First-principles data

compound; symmetry; method; remark; result; experiment
VOCl; Pmmn; PBE+U; -; "unit-cell parameter a 3.344 Å; length of lattice vector b 3.804 Å; cell parameter along the c axis 9.040 Å"; a = 3.3, b = 3.78, c = 7.91 Å (diffraction, on the paper's own axes)
alpha-MnS; Fm-3m; SCAN; -; unit-cell parameter a 5.152 Å; a = 5.224 Å (NaCl type)
Fe2As; P4/nmm; LDA; -; "unit-cell parameter a 3.510 Å; cell parameter along the c axis 5.712 Å"; a = 3.627, c = 5.973 Å (Cu2Sb type)
Sb2O3; Fd-3m; HSE06+D3; -; unit-cell parameter a 10.974 Å; a = 11.152 Å (senarmontite, cubic, 299 K)
Ag2MoO4; Fd-3m; PBE+U; -; unit-cell parameter a 9.439 Å; a = 9.26 Å (spinel)
GaCl3; C2/m; SCAN; -; "unit-cell parameter a 12.251 Å; length of lattice vector b 6.858 Å; cell parameter along the c axis 7.096 Å; angle β between lattice vectors a and c 126.31 degrees"; -
Ca4LaO(BO3)3; Cm; optB88-vdW; -; "unit-cell parameter a 8.149 Å; length of lattice vector b 16.104 Å; cell parameter along the c axis 3.622 Å; angle β between lattice vectors a and c 101.27 degrees"; a = 8.166, b = 16.076, c = 3.631 Å (295 K, powder XRD, on the paper's own axes)
Cd4As2Br3; Pa-3; r²SCAN-L; -; unit-cell parameter a 12.812 Å; a = 12.625 Å (150 K, diffraction)
211 MAX phase V2AlC; -; r²SCAN+D3; -; "unit-cell parameter a 2.869 Å; cell parameter along the c axis 13.048 Å"; a = 2.918 Å (powder, X-ray diffraction)
BaSnS2; P2_1/c; BLYP; it relaxed far from the starting structure; "unit-cell parameter a 6.390 Å; length of lattice vector b 13.045 Å; cell parameter along the c axis 6.464 Å; angle β between lattice vectors a and c 91.14 degrees"; a = 6.092, b = 12.162, c = 6.246 Å (monoclinic, P21/c setting, powder XRD, on the paper's own axes)
L12 FePd3; Pm-3m; r²SCANh; -; unit-cell parameter a 3.858 Å; a = 3.848 Å (L1_2)
FeTe2O5Br; P21/c; PBE+D3; D3 may have made this false; "unit-cell parameter a 13.351 Å; length of lattice vector b 6.635 Å; cell parameter along the c axis 14.362 Å; angle β between lattice vectors a and c 107.94 degrees"; -
Er; P63/mmc; rev-vdW-DF2; -; "unit-cell parameter a 3.535 Å; cell parameter along the c axis 5.484 Å"; a = 3.559, c = 5.595 Å (hexagonal close-packed)
dimorphite (As4S3); -; r²SCANh; -; "unit-cell parameter a 9.427 Å; length of lattice vector b 8.251 Å; cell parameter along the c axis 10.552 Å"; a = 9.12, b = 7.99, c = 10.1 Å (diffraction, on the paper's own axes)
WOF4; P-1; r²SCAN; -; "unit-cell parameter a 5.097 Å; length of lattice vector b 8.673 Å; cell parameter along the c axis 8.701 Å; α 112.23 degrees; angle β between lattice vectors a and c 93.54 degrees; γ 93.78 degrees"; -
Th2S3; Pnma; r²SCAN; -; "unit-cell parameter a 10.879 Å; length of lattice vector b 3.931 Å; cell parameter along the c axis 10.995 Å"; a = 10.99, b = 3.96, c = 10.85 Å (diffraction, on the paper's own axes)